Computed values

PBE+D3(BJ) gives a neutral Te-on-Se antisite in ZrSeTe (P-6m2) (24-atom cell) a DOS near E<sub>F</sub> (about ±0.4 eV) of 0.530 states/eV per atom. DFT (LDA) gives D019 Mg<sub>3</sub>Al (remark: doubtful) a DOS near E<sub>F</sub> (about ±0.4 eV) of 0.438 states/eV per atom and a mixing energy relative to Mg and Al in the P63/mmc structure of -0.428 meV/atom. r2SCAN+D3(BJ) gives a 2D sheet of TlGaSeTe (R3m) (4-layer-thick film) (remark: doubtful: it includes the strain energy of another functional's geometry) a cleaving energy of 0.3 J m⁻². DFT (PBEsol) gives a (111)-oriented slab of gold (≈12-Å-thick layer) a lattice parameter along the a axis of 2.902 angstrom, a mean NN distance of 2.886 angstrom and a thickness excluding van der Waals radii of 9.408 angstrom. DFT (PBE) predicts that an iron palladium(11-20) slab (R-3m) (thickness t = 5.4 Å) has a surface energy σ of 1.6 J m⁻². DFT (LDA) gives CoAgAl<sub>2</sub> (P4/mmm) a net spin moment of 0.1 μB per atom. DFT (PBE) predicts that a Zn<sub>Si</sub> center in tungsten disilicide (Immm) (-0.5% biaxial strain in the (100) plane, 1/18 doping) (remark: doubtful) has a DOS near E<sub>F</sub> (about ±0.4 eV) of 0.212 states/eV per atom. MACE-MPA-0+D3(BJ) (machine-learned potential) predicts that a sheet of BiSb3Te6 (Pm) (1 layer) has a cleaving energy of 0.5 J m⁻². DFT (LDA) predicts that the (100) surface of CoPd3Ni2 (C2/m) (6.4 Å film) has a work function Φ of 5.4 eV. optB86b-vdW gives LaCoSi (P4/nmm) a net spin moment of 0.1 μB per atom. PW91 gives a neutral V<sub>Bi</sub> center (site 3 of 4) in CsBi (P2<sub>1</sub>/c) (32-atom cell, Cs-rich growth conditions) (remark: doubtful: it includes the strain energy of another functional's geometry) a defect formation energy of 0.0 eV. LAK predicts that a Ge<sub>B</sub> center (next to 1 N) in B<sub>2</sub>NP (R3m) (on 1 of 26 sublattice sites) (remark: doubtful: it includes the strain energy of another functional's geometry) has a ΔE<sub>sub</sub> of 6.6 eV. DFT (PBE) gives Li<sub>16</sub>Nb<sub>2</sub>N<sub>8</sub>O (R-3) a lattice parameter along the a axis of 5.976 angstrom and a unit-cell parameter c of 25.46 angstrom. As measured, it has a = 5.984 Å (single crystal, single-crystal diffraction). DFT (LDA) predicts that TiNiCu (I4mm) has a DOS near E<sub>F</sub> (about ±0.2 eV) of 0.470 states/eV per atom and a mean Fermi speed of 3.587 10⁵ m/s. DFT (PBE) gives a bismuth oxytelluride(101) slab (I4/mmm) (thickness t = 7.6 Å) (remark: doubtful: it includes the strain energy of another functional's geometry) a surface energy σ of 0.4 J m⁻². DFT (PBE) gives a Bi<sub>Ge</sub> center in Cd<sub>2</sub>SnGeO<sub>6</sub> (R3) (on 1 of 4 sublattice sites) a lattice parameter along the a axis of 5.538 angstrom, a unit-cell parameter c of 14.04 angstrom, an average distance from the impurity site to the 6 nearest atoms of 2.182 angstrom and a relative change in volume per atom of 5.172 %. SevenNet-l3i5 (machine-learned potential) predicts that Hf<sub>2</sub>Ti<sub>2</sub>CN (Cmmm) (remark: without LO-TO splitting) has a highest Γ-point phonon frequency of 523 1/cm. MACE-MPA-0 (machine-learned potential) predicts that HfSi3O8 (C2) has a heat of formation of -3.1 eV atom⁻¹. HSE06@PBE gives an InAlN<sub>2</sub>(11-20) slab (R3m) (thickness t = 5.0 Å) a calculated minimum direct energy gap of 1.615 eV. Experiment gives Al0.5In0.5N (alloy, wurtzite, P63mc) an optical gap of 2.56 eV (film, sputtered on sapphire, degenerate n-type 10^20-10^21 cm-3, Burstein-Moss shifted). DFT (PBE) gives a (101)-oriented slab of Hf<sub>2</sub>Ge (≈8-Å-thick layer) a work function Φ of 3.5 eV. hybrid DFT (HSE06) gives a neutral F interstitial in Cd2HgS2Se (P3m1) (24-atom cell) (remark: doubtful) a total magnetization of the cell of 0.001 Bohr magnetons and a maximum atom-resolved spin moment of 0.000 Bohr magnetons. DFT (r2SCAN) predicts that Ti<sub>2</sub>Mo<sub>2</sub>C<sub>3</sub>Si (P6<sub>3</sub>/mmc) has a DOS near E<sub>F</sub> (about ±0.4 eV) of 0.428 states/eV per atom. DFT (LDA) predicts that the (11-20) surface of Cd2STe (P3m1) (8.6 Å film) has a surface energy σ of 0.3 J m⁻². rev-vdW-DF2 predicts that lead bromide (Cmce) (remark: doubtful: a label or description may not fit the structure that was computed) has a volume per atom of 36 A^3/atom. As measured, PbBr2 (Pnma) has a volume of 30.32 Å³/atom (diffraction).